{"compound": "Zn3S2Se", "space_group": "Pmn21", "method": "HSE06", "computed Eg [eV]": 2.75}
{"compound": "tetragonal BeMg3Se4", "space_group": "I-42m", "system": "cell parameters taken from BeMg3S4", "method": "evGW0@r2SCAN", "computed Eg [eV]": 4.37}
{"compound": "tetragonal In6PAs3Sb2", "space_group": "P-4m2", "method": "r²SCAN", "computed Eg [eV]": 0.00}
{"compound": "orthorhombic Ga2S3", "space_group": "Fddd", "method": "HSE06", "computed Eg [eV]": 1.56, "measured": "Ga2S3 (monoclinic, Cc): band gap = 3.05 eV (single crystal, 300 K, thermoreflectance)"}
{"compound": "tetragonal ordered Sc0.75In0.25N", "space_group": "I4/mmm", "system": "pressurized to 3 GPa", "method": "HSE06", "computed Eg [eV]": 1.59}
{"compound": "cubic perovskite CsMgCl3", "method": "evGW0@r2SCAN", "computed Eg [eV]": 7.53, "measured": "CsMgCl3 (P63/mmc): band gap = 8.5 eV"}
{"compound": "Ga2S2Se", "space_group": "I41md", "method": "sX-LDA", "computed Eg [eV]": 3.03}
{"compound": "tetragonal MoRh2Al", "space_group": "I4/mmm", "method": "LDA", "computed Eg [eV]": 0.00}
{"compound": "tetragonal La2Ag", "space_group": "I4/mmm", "method": "WC", "computed Eg [eV]": 0.00}
{"compound": "ScSbO4", "space_group": "Cmmm", "method": "r²SCAN", "computed Eg [eV]": 2.25}
{"compound": "orthorhombic SrTiSi2O7", "space_group": "Cmcm", "system": "+1.5% uniaxial deformation along [001]", "method": "HISS", "computed Eg [eV]": 6.84}
{"compound": "rhombohedral ordered Mg0.5Zn0.5Se0.5Te0.5", "space_group": "R3m", "system": "+1.6% (0001) biaxial strain", "method": "DSH", "computed Eg [eV]": 2.85}